Computed values

compound, symmetry, method, formation enthalpy [eV/atom], observed
HP1-silicon(IV) sulfide, -, r²SCAN, -0.76, "SiS2 (Ibam): formation enthalpy -250 kJ/mol (298 K, thermochemical tables)"
VRu2Sb, #225, r²SCAN, -0.22, -
RhAc, #221, PBE, -0.50, -
BiPbF5, #6, r²SCAN, -2.56, -
Ni12RaB6, #63, r²SCAN, -0.20, -
Cu3Y3K4S8, #12, r²SCAN, -1.64, -
L10 IrTa, -, PBE, -0.60, -
AlB2-type tantalum diboride, -, r²SCAN, -0.68, "formation enthalpy -189 kJ/mol (at 298 K, by fluorine bomb calorimetry)"
o'-P2O5, Pnma, r²SCAN, -2.12, "P4O10 (hexagonal, R3c): formation enthalpy -2984 kJ/mol, or -2.2091 eV/atom (298.15 K, relative to white P)"
GaInS3, #2, r²SCAN, -0.78, -
Zr3Sc2Te10, #12, PBE, -0.92, -
La4CaH14, #87, r²SCAN, -0.69, -